First-principles data

Ti2AlN [P63/mmc] was studied in GGA-PBEsol, where its N(E) within ~0.4 eV of EF equals 0.453 states/eV per atom.
monoclinic TaAsP [P2/m] ((1+1) SL) was studied in PET-OMAD-S (machine-learned potential), where its incompressibility equals 147 GPa.
orthorhombic KLaHfTiO6 [Pmm2] ((2+2) SL) was studied in optB88-vdW, where its E_f equals -3.64 eV atom⁻¹.
CsSnBrCl2 perovskite [P4/mmm] was studied in HSE, where its computed energy gap equals 0.97 eV. When CsSnBrCl2 (alloy, Pm-3m) is measured, the band gap is 2.42 eV (diffuse reflectance).
Within rVV10, a 2D form of LuTlPI (two monolayers in the same orientation, thallium above lutetium) is found to have a computed minimum direct energy gap of 1.933 eV.
Within r²SCAN, orthorhombic Ta3Nb3C2N4 [Pmm2] ((1+1) SL) is found to have a N(E) within ~0.4 eV of EF of 0.375 states/eV per atom.
Within GGA-PBEsol, hexagonal ZrC [P63/mmc] is found to have a volume per atom of 12.7 A^3/atom. Experimentally, ZrC (Fm-3m) has a volume of 12.98 Å³/atom (298 K, diffraction).
tetragonal NiWNb2Mo4 [P4/nmm] ((2+2) SL) was studied in GGA-PBE, where its calculated density equals 10.64 g/cm³, its nearest-neighbor distance averaged over all atoms equals 2.716 angstrom, its cell length a equals 4.490 angstrom, its cell length c equals 12.57 angstrom, its average distance d_avg from Ni to the 8 nearest atoms equals 2.729 angstrom and its average distance d_avg from W to the 8 nearest atoms equals 2.753 angstrom.
Within GGA-PBE, trigonal In2AlSb3 [P3m1] is found to have a volume per atom of 34.3 A^3/atom.
cubic Ni6FePt [Fm-3m] ((1+1) SL) was studied in GGA-PBE, where its calculated density equals 10.69 g/cm³, its nearest-neighbor distance averaged over all atoms equals 2.549 angstrom, its cell length a equals 7.209 angstrom, its average distance d_avg from Fe to the 12 nearest atoms equals 2.549 angstrom and its average distance d_avg from Pt to the 12 nearest atoms equals 2.549 angstrom.
tetragonal CuNi [P4/nmm] ((2+2) SL) was studied in GGA-PBE, where its computed energy gap equals 0.00 eV.
A 2D form of MoSeTe was studied in r²SCAN, where its computed energy gap equals 1.49 eV.
Within TPSS, Pb4C2SnGe [P3m1] (1 + 1 superlattice) (remark: doubtful: it includes the strain energy of another functional's geometry) is found to have an E_f of 0.91 eV atom⁻¹.
diamond-cubic Ge [Fd-3m] was studied in LDA, where its volume per atom equals 22.2 A^3/atom. Experimentally, it has a volume of 22.64 Å³/atom (298 K, diffraction).
Within PBEsol+D3, a 2D form of InTe (bilayer, one layer rotated by 180°, Te directly above In) is found to have an ionization energy of 5.02 eV.
Mg3P2 [P-3m1] was studied in GGA-PBEsol, where its highest phonon frequency at q = 0 for the cell used in the calculation equals 338.6 cm⁻¹.